First-principles data

LAK gives SnTiSr<sub>2</sub>O<sub>6</sub> in P4/mmm (at 8 GPa) a volume of 12.4 Å3/atom.
PBE+U gives Ca2Cu2VO5 in Cmmm a volume of 12.7 Å3/atom.
WC gives SnAgCu<sub>2</sub> in Fm-3m (+1.5% biaxial strain in the (001) plane) a volume of 15.4 Å3/atom.
PBEsol+D3(BJ) predicts that CdIn2Se2Te2 in C2 (-3% uniaxial strain along [100]) has a volume of 29.8 Å3/atom.
GFN1-xTB (tight binding) gives Bi<sub>2</sub>Se<sub>3</sub> in Pnma (-1% biaxial strain in the (100) plane) a volume of 24.9 Å3/atom. Experiment gives unstrained Bi2Se3 (Pnma) a volume of 28.11 Å³/atom (diffraction).
SevenNet-0+D3(BJ) (machine-learned potential) predicts that CaCO<sub>3</sub> in Pnma (+0.8% biaxial strain in the (001) plane) has a volume of 12.6 Å3/atom. When unstrained CaCO3 (Pnma) is measured, the volume is 11.35 Å³/atom (diffraction).
vdW-DF-cx gives Al<sub>6</sub>Cu<sub>2</sub>Ru in I4/mmm (at 4.5 GPa) a volume of 15.9 Å3/atom.
r2SCAN gives low clinoenstatite MgSiO<sub>3</sub> (+1.6% biaxial strain in the (010) plane) a volume of 10.6 Å3/atom. When unstrained MgSiO3 (P21/c) is measured, the volume is 10.41 Å³/atom (diffraction).
rSCAN gives BiLa<sub>2</sub> in I4/mmm a volume of 34.4 Å3/atom.
PBEsol predicts that InNiCo<sub>2</sub> in I4/mmm has a volume of 12.5 Å3/atom.
PET-MAD-S 1.6 (machine-learned potential) predicts that Au<sub>2</sub>PdPt in P2/m (-1.5% uniaxial strain along [100]) has a volume of 16.2 Å3/atom.
PET-OMAD-S (machine-learned potential) gives Al<sub>10</sub>W<sub>3</sub>NbTi<sub>2</sub> in P4mm (+3% biaxial strain in the (110) plane) a volume of 16.0 Å3/atom.
PBE+U gives LiLuCr3O8 in P3m1 a volume of 11.0 Å3/atom.
SevenNet-l3i5 (machine-learned potential) predicts that 2H-SiC has a volume of 10.5 Å3/atom. In the lab, it shows a volume of 10.34 Å³/atom (diffraction).
PBE+U predicts that Cu3Fe3MoO8 in R-3m has a volume of 13.7 Å3/atom.
PET-OMAD-S (machine-learned potential) gives HfSiC<sub>2</sub> in P6<sub>3</sub>mc (at 2.5 GPa) a volume of 12.9 Å3/atom.
rigid-ion Morse (force field) predicts that ZnMg<sub>3</sub>O<sub>4</sub> in R3m (+2% biaxial strain in the (0001) plane) has a volume of 9.8 Å3/atom.
PBE+D3(BJ) predicts that MoWS<sub>2</sub>Te<sub>2</sub> in Pm (-1.6% uniaxial strain along [010]) has a volume of 21.3 Å3/atom.
PBEsol predicts that TiFe<sub>2</sub>SrO<sub>6</sub> in P4/mmm (remark: doubtful) has a volume of 10.1 Å3/atom.
PBEsol gives Al<sub>5</sub>As<sub>2</sub>Sb<sub>3</sub> in I-4m2 (+0.5% biaxial strain in the (001) plane) a volume of 26.8 Å3/atom.
PBEsol predicts that Cd<sub>4</sub>SeTe<sub>3</sub> in Pmm2 (-4.5% biaxial strain in the (100) plane) has a volume of 31.2 Å3/atom.
r2SCAN predicts that AuNaBr<sub>2</sub> in R-3m has a volume of 25.2 Å3/atom.
PET-OMat-S+D3(BJ) (machine-learned potential) predicts that SnSiC<sub>2</sub> in P6<sub>3</sub>mc has a volume of 13.1 Å3/atom.
PBEsol predicts that ilmenite-type LiAsO<sub>3</sub> in R-3 (-0.8% biaxial strain in the (0001) plane) has a volume of 9.5 Å3/atom. When unstrained LiAsO3 (R-3) is measured, the volume is 9.48 Å³/atom (diffraction).
PBEsol predicts that TaLiS<sub>3</sub> in R3c has a volume of 18.6 Å3/atom.
PBE+D3(BJ) predicts that TaBiS<sub>2</sub>Se<sub>2</sub> in Cm (-3% uniaxial strain along [010]) has a volume of 23.7 Å3/atom.
CHGNet 0.3.0 (machine-learned potential) gives Ti<sub>3</sub>C<sub>2</sub>Si MAX phase (+1.6% biaxial strain in the (0001) plane) a volume of 12.3 Å3/atom. In experiments on unstrained Ti3C2Si (P63/mmc), the volume is 11.96 Å³/atom (diffraction).
PBE+D3(BJ) gives SnPtS4 in P2/m a volume of 20.1 Å3/atom.
PBE+D3(BJ) gives SnSrS<sub>3</sub> in Pnma a volume of 22.7 Å3/atom.
PBEsol gives cubic HfPbO<sub>3</sub> in Pm-3m a volume of 13.9 Å3/atom. In experiments on HfPbO3 (Pbam), the volume is 13.97 Å³/atom (diffraction).
SevenNet-0 (machine-learned potential) gives MoHfP<sub>2</sub> in Imm2 a volume of 16.2 Å3/atom.
r2SCAN gives Cd<sub>2</sub>SSe in P-6m2 (+2.4% biaxial strain in the (0001) plane) a volume of 22.6 Å3/atom.